Calculated properties

At the Tersoff (force field) level, Ge$_{11}$Si [Cm] (+1% isotropic strain within the (010) plane) shows a volume of 22.7 Å^3/atom.
At the DFT-PBE level, MgSiN$_2$ [P3m1] (biaxially strained by +1.5% in the (0001) plane, cell otherwise fixed) shows a strain energy per atom of 5.707 meV per atom and a mean in-plane stress σ$_∥$ (positive = tensile) of 5.404 GPa.
According to DFT-PBEsol, FeF$_2$ [P4$_2$/mnm] has a volume of 11.8 Å^3/atom. In experiments on it, the volume is 12.17 Å³/atom (diffraction).
According to DFT-PBEsol, CoBa$_2$Se$_2$O$_6$Cl$_2$ [Pnnm] (ε_[010] = -0.5%, uniaxial) has a longest Co–neighbour distance in the first coordination sphere of 2.035 Å and a mean strain normal to the load axis of 0.164 %.
At the DFT (r2SCAN) level, HfTiO4 [Cm] (+3% biaxial strain in the (010) plane) shows a computed minimum direct band gap of 3.616 eV.
According to DFT-PBEsol, W$_2$Si$_3$C$_5$ [R3m] (ε_[0001] = +1%, uniaxial) has a volume of 11.3 Å^3/atom.
At the DFT-PBE level, Nb$_2$MgO$_6$ [P$\bar{4}$2$_1$m] (ε_[110] = +0.75%, uniaxial) shows a volume of 11.9 Å^3/atom. In the lab, unstrained Nb2MgO6 (Pbcn) shows a volume of 11.31 Å³/atom (diffraction).
According to DFT (r2SCAN), ordered In$_{0.25}$Ga$_{0.25}$Al$_{0.5}$P [Pmm2] has a volume of 21.6 Å^3/atom.
At the DFT-PBE level, ordered W$_{0.5}$Mo$_{0.5}$N [P$\bar{3}$m1] shows a unit-cell parameter a of 2.856 Å, a lattice parameter c of 5.740 Å, a density ρ of 12.61 g/cm3 and a mean nearest-neighbour distance of 2.184 Å.
According to MACE-MPA-0 (machine-learned potential), PdNiAs [P$\bar{6}$2m] has an E$_f$ of -0.19 eV atom⁻¹.
According to EAM (force field), Co2NiCu [Cm] (remark: without LO-TO splitting) has a highest-frequency Γ mode without LO–TO splitting of 311 cm⁻¹.
At the DFT-PBEsol level, Sn3Si [P-4m2] (+1.6% uniaxial strain along [110], other dimensions held) shows a strain energy per atom of 1.788 meV per atom and an applied uniaxial stress (σ > 0 for tension) of 1.190 GPa.
According to DFT-PBEsol, Ag [I4/mmm] (remark: doubtful) has an E − E$_{fcc}$ of 35.38 meV per atom.
At the DFT-PBE level, Cs2RbBiH6 [Fm-3m] shows a volume of 24.8 Å^3/atom.
According to GW (G0W0@PBE), 2H-SiC [P6$_3$mc] (starting prototype: wurtzite) has a computed energy band gap of 3.17 eV. Experimentally, SiC (P63mc) has a band gap of 3.2 eV (2H).
According to DFT-PBE, Ni$_2$FeMn [Pmmm] (ε_[001] = -1.2%, uniaxial) has a density of states within about 0.2 eV of the Fermi energy of 0.888 states/eV per atom, a degree of spin polarisation around E$_F$ of -43.99 %, a largest local magnetic moment (spin contribution) of 3.305 Bohr magnetons, a strain energy per atom of 0.808 meV per atom and an applied uniaxial stress (σ > 0 for tension) of -1.326 GPa.